- MgTe₂O₅ in Pbcn, orthorhombic: r2SCAN+D3 lattice parameter a 7.253 Å, unit-cell parameter b 10.636 Å, c-axis length 5.951 Å [expt.: a = 7.239, b = 10.658, c = 5.988 Å (295 K, diffraction, on the paper's own axes)]
- hcp Co in P6₃/mmc, hexagonal: BEEF-vdW speed of sound for longitudinal waves 6.09 km/s, shear sound velocity 3.32 km/s, ΘD 492 K [expt.: longitudinal speed of sound 5.73 km/s (polycrystal), transverse speed of sound 3000 m/s, Debye temperature 385 K (moderate-temperature value)]
- L12 Pd₃Sn: PET-MAD (a learned potential that was trained on r2SCAN), at its own relaxed structure and not DFT's enthalpy of formation -0.50 eV atom⁻¹
- Na₂In₂SiS₆ in Cc, monoclinic: MS2 cell volume per atom 25.2 Å^3/atom [expt.: volume 24.43 Å³/atom (293 K, diffraction)]
- GaSb: BEEF-vdW enthalpy of formation -0.18 eV atom⁻¹ [expt.: formation enthalpy -41.7 kJ/mol (ZnS type, 298 K)]
- TlInP2Se6 in P-1: GGA-PBEsol enthalpy of formation -0.26 eV atom⁻¹
- Hf₂SnC MAX phase: RPBE cell volume per atom 17.9 Å^3/atom
- LiCaAlF₆ (LiCAF): DFT-LDA calculated Eg 7.97 eV [expt.: optical gap 10.7 eV (optical absorption edge)]
- tetragonal BiOI in P4/nmm: PBE+D3 lattice parameter a 4.000 Å, c-axis length 9.142 Å [expt.: a = 3.985, c = 9.129 Å (PbFCl type)]
- SrHfO3 in Pnma: B3LYP calculated minimum vertical gap between the valence and conduction bands 6.15 eV [expt.: SrHfO3 (Pnma): band gap 6.1 eV (film, spectroscopic ellipsometry)]
- MgAl₂O₄ spinel in Fd3̄m, cubic: PBE+D3 enthalpy of formation -3.04 eV atom⁻¹ [expt.: formation enthalpy -2288 kJ/mol, or -3.3876 eV/atom (spinel, 298 K)]
- Nb₃Se₅Cl₇ in P2₁/m, monoclinic, cell and ions relaxed in r2SCAN+rVV10: G0W0 from r2SCAN, plus r2SCAN's shift by spin-orbit coupling calculated minimum vertical gap between the valence and conduction bands 2.29 eV [expt.: band gap 1.49 eV (monoclinic, 300 K)]